{"compound": "antifluorite magnesium stannide", "system": "at 4.5 gigapascals", "method": "PBE+D3(BJ)", "volume [Å³/atom]": 23.2, "measured": "Mg2Sn (Fm-3m) at ambient pressure: volume 25.73 Å³/atom (diffraction)"}
{"compound": "Ga2Al2AsSb3", "space_group": "R3m, no. 160", "system": "-1.5% [0001] uniaxial strain", "method": "B3LYP", "calculated smallest direct gap [eV]": 1.346}
{"compound": "rutile SnO2", "space_group": "P42/mnm", "system": "at 4 GPa", "method": "DFT (PBEsol)", "change in volume [%]": -2.007}
{"compound": "chlorargyrite (silver chloride)", "system": "lattice parameters set to NaCl values", "method": "DFT (PBE)", "remark": "without LO-TO splitting", "top optical phonon [cm-1]": 72, "measured": "unstrained AgCl (Fm-3m): highest zone-centre phonon 105 cm⁻¹ (290 K, far-infrared reflection)"}
{"compound": "MgLaTl", "space_group": "P-62m, no. 189", "system": "-1.6% [11-20] uniaxial strain", "method": "DFT (PBE)", "remark": "doubtful", "density of states within about 0.2 eV of the Fermi level [states/eV per atom]": 0.267}
{"compound": "YSc3AlN5", "space_group": "Cm, no. 8", "system": "(010)-plane biaxial strain: +1%", "method": "DFT (PBE)", "calculated band gap [eV]": 0.38}
{"compound": "Cu2BiBr", "space_group": "P-6m2, no. 187", "method": "DFT-LDA", "density of states at the Fermi level [states/eV per atom]": 0.285, "mean Fermi velocity [10⁵ m/s]": 6.120}
{"compound": "NaFeO2", "space_group": "R-3m", "method": "DFT-LDA", "density of states within about 0.2 eV of the Fermi level [states/eV per atom]": 0.867, "mean Fermi velocity [10⁵ m/s]": 0.515, "spin polarisation near the Fermi level [%]": -100, "largest spin moment on one atom [μB]": 0.848, "measured": "NaFeO2 (β, Pna21): ordered moment 4.2 μB (for Fe, 290 K)"}
{"compound": "Pt5Ni3", "space_group": "Cmm2, no. 35", "system": "(100)-plane biaxial strain: +1%", "method": "DFT (PBE)", "lattice constant a [Å]": 5.407, "lattice constant b [Å]": 7.696, "lattice constant c [Å]": 5.480, "density [g/cm³]": 16.77, "mean distance to the nearest neighbour [Å]": 2.647, "shortest distance from Ni to its first shell of neighbours [Å]": 2.601}
{"compound": "CrWB2", "space_group": "Amm2", "system": "+1.2% biaxial strain in the (100) plane", "method": "DFT-LDA", "volume [Å³/atom]": 9.3}
{"compound": "Pb4Ti2Sb2O13", "space_group": "Imm2, no. 44", "system": "(100) biaxial strain, ε∥ = +1.5%, ε⊥ = 0", "method": "DFT (PBE)", "energy relative to the unstrained cell [meV/atom]": 4.798, "mean in-plane stress, positive in tension [GPa]": 3.873}
{"compound": "NbWCN", "space_group": "P3m1, no. 156", "method": "r2SCAN meta-GGA", "density of states within about 0.2 eV of the Fermi level [states/eV per atom]": 0.244, "mean Fermi velocity [10⁵ m/s]": 3.911}
{"compound": "Zr2NS", "space_group": "P4/mmm", "method": "DFT (PBE)", "energy of formation [eV/atom]": -1.26}
{"compound": "LiScAlNbO6", "space_group": "Pm, no. 6", "method": "DFT (PBEsol)", "density [g/cm³]": 3.653, "mean distance to the nearest neighbour [Å]": 1.882, "lattice constant a [Å]": 5.113, "lattice constant b [Å]": 3.338, "lattice constant c [Å]": 7.536, "β of the conventional cell [°]": 108.8}
{"compound": "Pd", "space_group": "Fm-3m", "method": "AM05", "volume [Å³/atom]": 14.5, "measured": "volume 14.71 Å³/atom (diffraction)"}
{"compound": "zinc telluride", "method": "r2SCAN meta-GGA", "bulk modulus [GPa]": 50, "measured": "bulk modulus 51 GPa (cubic ZnS type, mean cation polyhedral modulus, equals crystal's by symmetry)"}
{"compound": "WCo2Ni2Si7", "space_group": "R3m, no. 160", "system": "(0001)-plane biaxial strain: +1%", "method": "GFN1-xTB (tight binding)", "remark": "doubtful: it relaxed to a cell whose proportions differ from the given one's by over 8%", "volume [Å³/atom]": 15.7}
{"compound": "ordered InP0.5As0.5", "space_group": "P-4m2, no. 115", "system": "(001)-plane biaxial strain: +1.2%", "method": "GFN1-xTB (tight binding)", "energy relative to the unstrained cell [meV/atom]": 1.445, "mean in-plane stress, positive in tension [GPa]": 0.716}
{"compound": "HfNbN2", "space_group": "P4/mmm, no. 123", "method": "DFT (PBE)", "density of states within about 0.2 eV of the Fermi level [states/eV per atom]": 0.444, "mean Fermi velocity [10⁵ m/s]": 8.322}
{"compound": "rocksalt vanadium carbide", "system": "(001)-plane biaxial strain: +1%", "method": "r2SCAN meta-GGA", "density of states within about 0.2 eV of the Fermi level [states/eV per atom]": 0.556, "mean Fermi velocity [10⁵ m/s]": 4.782, "energy relative to the unstrained cell [meV/atom]": 3.955, "mean in-plane stress, positive in tension [GPa]": 7.046}
{"compound": "ordered Ge0.125Si0.875C", "space_group": "R3m, no. 160", "system": "(0001)-plane biaxial strain: +1.6%", "method": "PET-OMat-S (machine-learned potential)", "volume [Å³/atom]": 11.0}
{"compound": "SnGeO4", "space_group": "Cmmm", "method": "DFT (PBEsol)", "remark": "without LO-TO splitting", "top optical phonon [cm-1]": 773}
{"compound": "Ge2Bi2Te5", "space_group": "Cm", "system": "+0.75% uniaxial strain along [100]", "method": "r2SCAN meta-GGA", "volume [Å³/atom]": 33.6}
{"compound": "Mg2PCl", "space_group": "R3m", "method": "DFT (PBE)", "remark": "doubtful: the gap is so narrow that the bands may be inverted", "mean electron mass [m_e]": 0.19}